DFT results

Measurements on CaAl2O4 (P21/c) find a refractive index of 1.643 (at 589 nm). According to r²SCAN, monocalcium aluminate (CaAl2O4) in P21/m has an onset of strong absorption (10 per μm) of 6.423 eV, a reflectance at 589 nm of 7.566 %, a refractive index at 589 nm of 1.759, an extinction coefficient at 589 nm of 0.000, a refractive index at 193 nm of 2.161 and an extinction coefficient at 193 nm of 0.148.

According to r²SCAN, SrSe3 in P-421m has an onset of strong absorption (10 per μm) of 2.273 eV, a reflectance at 589 nm of 31.68 %, a refractive index at 589 nm of 3.545, an extinction coefficient at 589 nm of 0.317, a refractive index at 193 nm of 2.030 and an extinction coefficient at 193 nm of 1.634.

According to PBEsol, CsTlCdTiO4 in I-4 has an onset of strong absorption (10 per μm) of 3.125 eV, a reflectance at 589 nm of 16.49 %, a refractive index at 589 nm of 2.368, an extinction coefficient at 589 nm of 0.000, a refractive index at 193 nm of 2.044 and an extinction coefficient at 193 nm of 1.365.

At the HSE06 level, SrPbBaBN3 in I4/mmm shows an onset of strong absorption (10 per μm) of 2.279 eV, a reflectance at 589 nm of 28.67 %, a refractive index at 589 nm of 3.292, an extinction coefficient at 589 nm of 0.199, a refractive index at 193 nm of 1.792 and an extinction coefficient at 193 nm of 1.061.

As measured, Ag3PO4 (P-43n) has a refractive index of 1.975 (powder, at 589 nm, grain immersion in index oils). At the HLE16 level, silver phosphate (Ag3PO4) in R3c shows an onset of strong absorption (10 per μm) of 5.001 eV, a reflectance at 589 nm of 7.023 %, a refractive index at 589 nm of 1.721, an extinction coefficient at 589 nm of 0.000, a refractive index at 193 nm of 1.903 and an extinction coefficient at 193 nm of 0.342.

At the PBEsol level, CaH4O2BrCl in Cm shows an onset of strong absorption (10 per μm) of 5.610 eV, a reflectance at 589 nm of 6.195 %, a refractive index at 589 nm of 1.663, an extinction coefficient at 589 nm of 0.000, a refractive index at 193 nm of 2.171 and an extinction coefficient at 193 nm of 0.395.

According to HSE06, SrZrO3 in Pmc21 has an onset of strong absorption (10 per μm) of 5.658 eV, a reflectance at 589 nm of 12.25 %, a refractive index at 589 nm of 2.077, an extinction coefficient at 589 nm of 0.000, a refractive index at 193 nm of 2.720 and an extinction coefficient at 193 nm of 0.537.

According to r²SCAN, Mg2Hg3SSe4 in Cm has an onset of strong absorption (10 per μm) of 2.049 eV, a reflectance at 589 nm of 24.27 %, a refractive index at 589 nm of 2.845, an extinction coefficient at 589 nm of 0.494, a refractive index at 193 nm of 2.153 and an extinction coefficient at 193 nm of 1.553.